Simulation summary

We ran DFT (PBE) on W2MoO9 (No. 65) (-1% equibiaxial strain in (010)) (remark: doubtful: the gap is so narrow that the bands may be inverted) and found that its harmonic average of the effective mass of holes over crystal directions is 1.899 m₀.
When LuScTa2O8 (No. 8) (uniaxial strain ∥ [100]: -1%) is calculated with DFT (PBE), the harmonic average of the effective mass of holes over crystal directions is 7.648 m₀, the elastic strain energy is 0.871 meV atom⁻¹ and the uniaxial stress σ (positive in tension) is -1.750 GPa.
When TlCu2Br3 (No. 63) is calculated with r2SCAN meta-GGA, the harmonic average of the effective mass of holes over crystal directions is 1.341 m₀.
When SnWO5 (Pmn21) (-3.6% uniaxial strain along [001]) is calculated with DFT (PBE), the harmonic average of the effective mass of holes over crystal directions is 2.910 m₀.
When orthorhombic SiS2 is calculated with revPBE+D3(BJ), the harmonic average of the effective mass of holes over crystal directions is 1.558 m₀.
We ran RPBE on Ba2ZrSnO6 (No. 225) (uniaxial strain ∥ [111]: +0.75%) (remark: doubtful) and found that its harmonic average of the effective mass of holes over crystal directions is 1.197 m₀.
When BaB2S4 (No. 9) (ε_biax = +2.4% in the (100) plane, all other strains zero) is calculated with DFT (PBEsol), the harmonic average of the effective mass of holes over crystal directions is 1.943 m₀, the elastic strain energy is 6.903 meV atom⁻¹ and the average in-plane normal stress (+ tensile, − compressive) is 2.265 GPa.
We ran vdW-DF2 on NaIO2H2 (No. 63) (using the NaIO2F2 cell parameters) (remark: doubtful) and found that its harmonic average of the effective mass of holes over crystal directions is 2.103 m₀.
When Mo3WS8 (Pmm2) (+1.6% biaxial strain in the (010) plane, other dimensions held) is calculated with GFN1-xTB (tight binding) (remark: doubtful: it relaxed to a cell whose proportions differ from the given one's by over 8%), the harmonic average of the effective mass of holes over crystal directions is 0.910 m₀, the elastic strain energy is 5.583 meV atom⁻¹ and the average in-plane normal stress (+ tensile, − compressive) is 3.076 GPa.
When ZrSi3C4 (P3m1) is calculated with r2SCAN meta-GGA, the harmonic average of the effective mass of holes over crystal directions is 0.464 m₀.
When pyrophanite (MnTiO3) (R-3) is calculated with RPBE, the harmonic average of the effective mass of holes over crystal directions is 2.677 m₀ and the largest on-site spin moment is 4.314 μ_B. When it is measured, the ordered moment is 4.55 μB (powder, for Mn, 4.2 K, neutron diffraction).
We ran DFT (PBEsol) on Na2SeO3 (P321) (+1.5% biaxial strain in the (0001) plane) and found that its harmonic average of the effective mass of holes over crystal directions is 6.512 m₀, its elastic strain energy is 1.742 meV atom⁻¹ and its average in-plane normal stress (+ tensile, − compressive) is 1.488 GPa.
We ran PW91 on ordered Cd0.25Hg0.25Zn0.5S (No. 156) and found that its harmonic average of the effective mass of holes over crystal directions is 0.315 m₀.
We ran DFT-LDA on Ga2Al2P3As (Pm) (+2.4% biaxial strain in the (100) plane) and found that its harmonic average of the effective mass of holes over crystal directions is 0.222 m₀.
We ran DFT (PBEsol) on ordered Mg0.25Hg0.25Zn0.5Te (No. 8) and found that its harmonic average of the effective mass of holes over crystal directions is 0.119 m₀.
We ran DFT (PBE) on HgCd2Zn2S5 (R3m) and found that its harmonic average of the effective mass of holes over crystal directions is 0.305 m₀.
We ran DFT-LDA on Al3PAs2 (No. 44) and found that its harmonic average of the effective mass of holes over crystal directions is 0.274 m₀, its VRH shear modulus G is 44.92 GPa, its Young's modulus (Voigt–Reuss–Hill average) is 113.3 GPa, its Poisson's ratio from the Hill-averaged bulk and shear moduli is 0.261 and its estimated Vickers hardness (empirical correlation) is 6.782 GPa.
When ordered InP0.8As0.2 (No. 8) is calculated with WC (remark: doubtful: the gap is so narrow that the bands may be inverted), the harmonic average of the effective mass of holes over crystal directions is 0.064 m₀.
When ZrSiO4 (No. 125) is calculated with DFT (PBE), the harmonic average of the effective mass of holes over crystal directions is 1.892 m₀.
When a 2D slab of As2S3 is calculated with GLLB-SC, the harmonic average of the effective mass of holes over crystal directions is 0.640 m₀.
When PbMg4Se5 (No. 44) (using the PbCd4Se5 cell parameters) is calculated with DFT-LDA (remark: doubtful), the harmonic average of the effective mass of holes over crystal directions is 3.545 m₀.
We ran DFT-LDA on Ga4Al2P3As3 (No. 156) (uniaxial strain ∥ [11-20]: -0.5%) and found that its harmonic average of the effective mass of holes over crystal directions is 0.207 m₀.
We ran DFT (PBEsol) on SrPbTi2O6 (No. 107) (using the BaSrTi2O6 cell parameters) (remark: doubtful) and found that its harmonic average of the effective mass of holes over crystal directions is 1.043 m₀.
When ordered Ba0.5Ca0.5SnO3 (No. 123) is calculated with LAK (remark: doubtful), the harmonic average of the effective mass of holes over crystal directions is 1.069 m₀.